* Pt3AgCu2Al2 [Pmmm]: DFT-HSE06 ΔHf -0.65 eV atom⁻¹
* TlGaF6 [R-3]: DFT-r2SCAN theoretical band gap 3.55 eV
* LaZnIn [P6_3mc]: BLYP DOS within ~0.2 eV of EF 0.169 states/eV per atom
* YPt2B2C [I4/mmm], under uniaxial strain of +2% in the [001] direction: mBEEF DOS within ~0.2 eV of EF 0.343 states/eV per atom
* SnFe3 [Pm-3m]: DFT-r2SCAN atomic volume 14.1 Å^3/atom; vs measured: SnFe3 (P63/mmc): volume = 13.98 Å³/atom (diffraction)
* Ni2PtAl3 [P3m1], +1% biaxial strain in the (10-10) plane, other dimensions held: HLE17 DOS within ~0.2 eV of EF 0.442 states/eV per atom
* TiWMoCo [Imm2], under uniaxial strain of +0.5% in the [010] direction: DFT-r2SCAN DOS within ~0.2 eV of EF 0.716 states/eV per atom, average band velocity magnitude at EF 4.170 10⁵ m/s, spin polarization near the Fermi level 22.25 %, largest local spin magnetic moment μ_spin 1.516 μB
* MoPt3Te8 [C2/m]: r2SCAN+rVV10 atomic volume 25.6 Å^3/atom
* ilmenite-type MnGeO3, -1.5% equibiaxial strain in (0001): PBEsol+U net spin moment 0.00 μB per atom
* YTaGe [P4/nmm]: PET-MAD-S 1.6 (machine-learned potential) min. optical phonon freq. at Γ (imag. as negative) 103.7 1/cm
* ordered Al0.5Ga0.5NbO4 [Cm]: DFT-r2SCAN ΔHf -2.88 eV atom⁻¹
* Mg3Ga3Si2SbO14 [P321]: M06-2X theoretical band gap 8.13 eV